First-principles data

At the r2SCAN+rVV10 level, FeTa3N6 (Ia-3) shows a volume of 11.3 Å³/atom.

At the r2SCAN meta-GGA level, Cs4NaPbNS3 (P-1, No. 2) shows a volume of 35.8 Å³/atom.

According to r2SCAN meta-GGA, Ag2PtZrO5 (Pnma, No. 62) has a volume of 13.6 Å³/atom.

According to r2SCAN meta-GGA, Zn2InN (P3, No. 143) has a volume of 15.2 Å³/atom.

According to r2SCAN meta-GGA, BaCrHfO6 (P-1, No. 2) has a volume of 15.2 Å³/atom.

According to r2SCAN+U, Ag2NiCrF7 weberite has a volume of 13.0 Å³/atom.

According to r2SCAN meta-GGA, SmCo2Be2 (I4/mmm) has a volume of 13.6 Å³/atom.

According to r2SCAN+U+rVV10, NiSn2O5 (Pm, No. 6) has a volume of 11.3 Å³/atom.

At the r2SCAN meta-GGA level, Al2B5 (P63/mmc, No. 194) shows a volume of 9.0 Å³/atom.

According to r2SCAN+U, CuO (P3121) has a volume of 9.7 Å³/atom. In experiments on CuO (C2/c), the volume is 10.13 Å³/atom (diffraction).

According to r2SCAN meta-GGA, VPd2 (Cmcm) has a volume of 14.4 Å³/atom. Experimentally, VPd2 (Immm) has a volume of 14.18 Å³/atom (diffraction).

According to r2SCAN+rVV10, Cu2AsF (P21, No. 4) has a volume of 13.7 Å³/atom.

According to r2SCAN meta-GGA, NbFe6Ga3Al2 (P2/m, No. 10) has a volume of 13.2 Å³/atom.

According to r2SCAN meta-GGA, BaLaV2O6 (P4/mmm) has a volume of 12.0 Å³/atom.

According to r2SCAN meta-GGA, BaVC (P4/nmm, No. 129) has a volume of 22.7 Å³/atom.

At the r2SCAN+U level, Cu8NiTa10F60 (Im-3m) shows a volume of 33.4 Å³/atom.

According to r2SCAN+rVV10, GaSb3O6 (P63/mcm, No. 193) has a volume of 19.5 Å³/atom.

At the r2SCAN meta-GGA level, BaIrTe3 (Pnma, No. 62) shows a volume of 30.7 Å³/atom.

At the r2SCAN meta-GGA level, K4RuO4 (I4/m, No. 87) shows a volume of 18.8 Å³/atom.

At the r2SCAN+rVV10 level, Mn3RuGaSb5 (P3m1, No. 156) shows a volume of 21.7 Å³/atom.

At the r2SCAN+rVV10 level, Ti2WO7 (P1, No. 1) shows a volume of 12.4 Å³/atom.

At the r2SCAN meta-GGA level, YAl4N5 (Pmn21) shows a volume of 11.4 Å³/atom.

At the r2SCAN+rVV10 level, HgGeBr4 (P21/m, No. 11) (no spin) shows a volume of 31.0 Å³/atom.

According to r2SCAN meta-GGA, SrCaMoO5 (P21/c, No. 14) has a volume of 13.0 Å³/atom.